PET-OMat-S (machine-learned potential) gives trigonal Cl6 Cs2 Pu1 in P-3m1 a volume of 35.2 Å³ per atom. As measured, it has a volume of 32.26 Å³/atom (diffraction).
PET-OMat-S (machine-learned potential) predicts that tetragonal Cu2 Mo1 in I4/mmm (remark: without LO-TO splitting) has a highest zone-center phonon frequency of 220 cm⁻¹.